Calculated properties

With r2SCAN+rVV10, we obtain for tin monoxide (space group #31) a computed energy gap of 1.63 eV. Measurements on SnO (P4/nmm) find a band gap of 0.7 eV.
With DFT (r2SCAN), we obtain for TaMoCN (space group Cm) a DOS(EF) of 0.119 states/eV per atom.
Calculations on wurtzite indium phosphide with DFT (r2SCAN) yield a shear modulus (VRH average) of 34.19 GPa, an E_Hill of 87.94 GPa, a C11 of 117.9 GPa, a C12 of 49.60 GPa and a C13 of 36.36 GPa. When InP (F-43m) is measured, the shear modulus is 34 GPa and the Young's modulus is 86 GPa.
Calculations on Cr₃B₄ (space group #71) (+3% biaxial strain in the (100) plane) with optB86b-vdW yield a mean atomic volume of 8.3 Å³/atom. When unstrained Cr3B4 (Immm) is measured, the volume is 8.20 Å³/atom (diffraction).